Simulation summary

DFT-r2SCAN predicts that AgNi2InSb (P3m1) (lattice parameters set to CoNi2InSb values) has a ρ(300 K) of 7.5 uOhm cm.

DFT-r2SCAN predicts that TiIrSi2 (Pmc2_1) has a ρ(300 K) of 59.3 uOhm cm.

DFT-PBEsol predicts that SrLaGe4 (I-4m2) has a ρ(300 K) of 87.6 uOhm cm.

DFT-PBEsol predicts that NbPdSi (I4mm) has a ρ(300 K) of 64.7 uOhm cm.

DFT-PBEsol gives Lu2SbTe (R3m) a ρ(300 K) of 51.6 uOhm cm.

DFT-PBEsol gives Y2Cu3Al (Cm) a ρ(300 K) of 49.0 uOhm cm.

DFT-PBEsol gives TaNb2MoP4 (P3m1) (on the lattice of TaW2MoP4) a ρ(300 K) of 21.9 uOhm cm.

DFT-PBEsol predicts that BaNiGa2 (R-3m) (on the lattice of BaIrGa2) has a ρ(300 K) of 40.2 uOhm cm.

DFT-r2SCAN gives ThCr2Si2-type BaRu2As2 (I4/mmm) a ρ(300 K) of 29.1 uOhm cm. When it is measured, the resistivity is 170 μΩ cm (polycrystal, 310 K, DC four-probe).

DFT-PBEsol predicts that L11 PtCu (R-3m) has a ρ(300 K) of 3.2 uOhm cm.

DFT-r2SCAN gives Sc2Ga (I4/mmm) a ρ(300 K) of 47.3 uOhm cm.

DFT-r2SCAN predicts that HfCu2Al (P63/mmc) (on the lattice of TiCu2Al) has a ρ(300 K) of 17.8 uOhm cm.

DFT-r2SCAN gives ZrNbAlC (P-6m2) a ρ(300 K) of 39.8 uOhm cm.

DFT-r2SCAN gives CaNbB4 (P6/mmm) a ρ(300 K) of 20.5 uOhm cm.

DFT-r2SCAN gives Ru7Al (P-6m2) a ρ(300 K) of 12.8 uOhm cm.

DFT-r2SCAN predicts that hexagonal Pd2Ge has a ρ(300 K) of 16.5 uOhm cm.